Cu₂HfSe₃ in P2₁/m was studied in r2SCAN+D3(BJ), where its mean electron effective mass equals 0.50 electron masses. A neutral Zn vacancy (site 1 of 3) in Cd3Zn3S5Se in P1 (24-atom cell) was studied in r²SCAN (remark: doubtful: the moment doesn't fit the electron count, so bands are partly filled on this k-mesh), where its net spin moment of the cell equals 1.322 μB and its largest spin moment on one atom equals 0.249 μB. Within r²SCAN, geikielite (MgTiO₃) in R-3 is found to have a formation energy of -3.24 eV per atom. When it is measured, the formation enthalpy is -1570 kJ/mol (298 K, Kubaschewski's thermochemical tables). AlB2-type CrB₂ was studied in BEEF-vdW, where its density of states within about 0.4 eV of the Fermi level equals 0.655 states/eV per atom, its spin polarisation near the Fermi level equals 43.87 % and its largest spin moment on one atom equals 1.457 μB. In experiments on CrB2 (P6/mmm), the ordered moment is 0.5 μB (hexagonal C32 (AlB2-type), single crystal, for Cr, neutron scattering). A Hg_Ga center (site 1 of 3) in Y₂RhNi₃Ga₄ in C222 (1/12 substitution) was studied in HSE (remark: doubtful: it includes the strain energy of another functional's geometry), where its substitution energy equals 1.19 eV. A (100)-oriented surface of HfMoN₂ in Pnma (13.6 Å thick film) was studied in HSE, where its work function equals 4.45 eV. Within r2SCAN+D3(BJ), a freestanding sheet of LaHCl₂ in R3m (layer count 2) is found to have an electron affinity of 3.24 eV. Within SOGGA, a (11-20)-oriented surface of V₃WAl₂C₂ in P3m1 (4.4 Å thick film) is found to have a work function of 4.04 eV. Within GAM, a (010)-oriented surface of Au₄Cu₅Zn in C2/m (7.7 Å thick film) is found to have a work function of 4.45 eV. Within r2SCAN+D3(BJ)-ATM, a Se_I center (site 2 of 2) in K₂ScTlI₆ in R3 (1/24 substitution) (remark: doubtful: it includes the strain energy of another functional's geometry) is found to have a substitution energy of 1.88 eV. Within DFT-LDA, a sheet of TaSn4S5Se5 in Cm (2 layers) is found to have a density of states within about 0.2 eV of the Fermi level of 0.119 states/eV per atom. La substituting for Sc in ScNbC2 in P63/mmc (1 in 8) was studied in HSE, where its density of states within about 0.4 eV of the Fermi level equals 0.221 states/eV per atom. Within MACE-MPA-0 (machine-learned potential), InVO₄ in Cmcm is found to have a shear modulus (Hill average) of 37.91 GPa, a Young's modulus (Hill average) of 97.00 GPa, a Poisson's ratio (Hill average) of 0.279, a longitudinal speed of sound in a polycrystal of 5.304 km/s, a transverse speed of sound in a polycrystal of 2.935 km/s and an elastic Debye temperature of 399.7 K. InGa4Sb5 in Imm2 was studied in r2SCANh, where its onset of strong absorption (10 per μm) equals 1.875 eV, its reflectance at 589 nm equals 44.58 %, its refractive index at 193 nm equals 0.955 and its extinction coefficient at 193 nm equals 2.511. Within GGA-PBEsol, Sb substituting for Ti in C15 TiCo2 in Fd-3m (1 in 16) is found to have a substitution energy of 1.11 eV. A Gd_Ca center in orthorhombic perovskite CaZrO₃ (1/8 substitution) was studied in HISS, where its calculated widest gap near the Fermi level equals 6.263 eV and its calculated gap between filled and empty levels equals 0.000 eV. A (10-10)-oriented surface of YTaN₂ in R-3m (5.6 Å thick film) was studied in N12, where its density of states within about 0.2 eV of the Fermi level equals 0.532 states/eV per atom. Within MACE-MPA-0 (machine-learned potential), a Sn_P center in Cu₃PSe₄ in I-42m (1/5 substitution) is found to have a substitution energy of -0.99 eV. ZrW₂O₈ in P-3m1 was studied in r2SCAN+D3(BJ), where its volume equals 16.0 Å³ per atom. When ZrW2O8 (P213) is measured, the volume is 17.44 Å³/atom (diffraction). Y4TaN5 in I4 was studied in GGA-PBEsol, where its density of states within about 0.4 eV of the Fermi level equals 0.221 states/eV per atom. Within rVV10, a Te_Se× center (site 4 of 4) in Pt₃TeSSe₄ in P3m1 (36-atom supercell) is found to have a density of states within about 0.4 eV of the Fermi level of 0.317 states/eV per atom. A Hᵢ× center in ordered In₂.₅Ga₀.₅S₄ in I-4 (28-atom supercell) was studied in r2SCAN+SOC, where its density of states within about 0.4 eV of the Fermi level equals 0.217 states/eV per atom. Within SevenNet-l3i5 (machine-learned potential), TiTaMnIr in F-43m (remark: without LO-TO splitting) is found to have a highest zone-center phonon frequency of 177 cm⁻¹. A (110)-oriented surface of Ti₂Ta₂NbRu₅ in P4/mmm (8.6 Å thick film) was studied in GGA-PBEsol, where its calculated band gap equals 0.00 eV.